Simulation summary

## ordered Si0.5Ge0.5 (No. 194)
PBEsol results
bulk modulus B: 82 GPa

## Sn2CdMgO6 (No. 146), biaxial ε∥ = +1%, (0001) plane
PBE results
out-of-plane strain ε⊥ for the (0001) orientation: -0.814 %

## CoFeB2 (No. 31), -3% [010] uniaxial strain
PBEsol results
D(E) averaged from about 0.2 eV below to about 0.2 eV above EF: 0.686 states/eV per atom
spin polarisation near the Fermi level: -77.26 %
maximum atom-resolved spin moment: 1.034 μB
longitudinal stress in uniaxial tension (+) or compression (−): -8.048 GPa

## A15 V3Pt (Pm-3n), +3% uniaxial strain along [001]
PBE results
volume: 14.1 Å³/atom
measured: unstrained V3Pt (Pm-3n): volume 13.89 Å³/atom (diffraction)

## Ta2Y5LaO14 (No. 12)
mBJ results
conduction-band effective mass: 1.96 m₀

## MnP-type FeAs (No. 62), biaxial ε∥ = -0.75%, (100) plane
LAK results
net magnetization: 0.00 μB per atom

## HgCdSSe (No. 156)
vdW-DF-cx results
formation energy: -0.49 eV atom⁻¹

## ScBi2FeO6 (R3)
r2SCAN results
maximum atom-resolved spin moment: 4.092 μB